## gallium mononitride (GaN) [P63/mmc]
GW (G₀W₀@PBE) results
computed band gap: 1.85 eV
lab value: GaN (2H, P63mc): band gap 3.4 eV

## hexagonal cadmium(II) telluride
DFT-r2SCAN results
volume: 35.0 Å³/atom
lab value: CdTe (F-43m): volume 34.01 Å³/atom (diffraction)

## moly disulfide (MoS2), 2D sheet, in-plane εxx = εyy = +1.2%
DFT-r2SCAN results
ionization energy: 6.00 eV

## 3R-WS2 [R3m], +2% biaxial strain in the (10-10) plane
rev-vdW-DF2 results
volume: 18.5 Å³/atom
lab value: unstrained WS2 (R3m): volume 17.74 Å³/atom (diffraction)

## ordered Zr0.125Ti0.875N [C2/m], biaxial ε∥ = +0.5%, (001) plane
DFT-PBEsol results
density of states within about 0.4 eV of the Fermi level: 0.398 states/eV per atom
energy relative to the unstrained cell: 0.747 meV/atom
mean in-plane stress, positive in tension: 2.811 GPa

## gallium monoarsenide (GaAs) [Fm-3m], constrained to the InAs lattice
PET-OMAD-S (machine-learned potential) results
remark: without LO-TO splitting
top optical phonon: 30 cm-1
lab value: unstrained GaAs (F-43m): highest zone-centre phonon 268.2 cm⁻¹ (far-infrared ellipsometry)

## vacancy-ordered double perovskite caesium hexachloroplumbate(IV)
DFT-PBE results
computed band gap: 1.41 eV

## Ga3Al4P4As3 [R3m]
GFN1-xTB (tight binding) results
remark: without LO-TO splitting
top optical phonon: 414 cm-1

## Mo2GaC MAX phase, biaxial ε∥ = -1.2%, (0001) plane
r²SCAN+rVV10 results
density of states within about 0.2 eV of the Fermi level: 0.527 states/eV per atom

## CdZnTe2 [P3m1], +2% biaxial strain in the (0001) plane
GLLB-SC results
computed smallest direct gap: 1.291 eV

## Eu2IrPd3Si4 [C222]
PBE+U results
volume: 18.2 Å³/atom

## Cd3STe2 [Cm], at 2 GPa
GLLB-SC results
computed band gap: 0.98 eV

## quartz (silicon(IV) oxide) [P3221], biaxial ε∥ = -2.4%, (0001) plane
HSE06@PBE results
computed smallest direct gap: 8.065 eV
lab value: unstrained SiO2 (P42/mnm): optical gap 8.75 eV (single crystal, 290 K, optical absorption threshold)

## In2AlSb3 [P-3m1]
DFT-r2SCAN results
density of states within about 0.2 eV of the Fermi level: 0.558 states/eV per atom

## CuBi2O6 [P42/mnm]
DFT-PBE results
volume: 13.3 Å³/atom

## ordered MoS1.5Se0.5 [P3m1]
DFT (LDA) results
computed band gap: 0.56 eV
lab value: MoS1.5Se0.5 (alloy, P63/mmc): optical gap 1.79 eV (1 layer, photoluminescence)